Simulation summary

* KCu₃Te₂ (#12): r²SCAN+rVV10 formation energy per atom -0.38 eV per atom
* LiMgN (#216): r²SCAN formation energy per atom -0.77 eV per atom
* beta-AuSe: r²SCAN+rVV10 formation energy per atom -0.09 eV per atom; vs observed: formation enthalpy -8.36 kJ/mol (with 3–5% of the gold replaced by silver, at 298 K, by solid-state galvanic cells)
* KSb(BF₄)F₃ (#160): r²SCAN+rVV10 formation energy per atom -2.86 eV per atom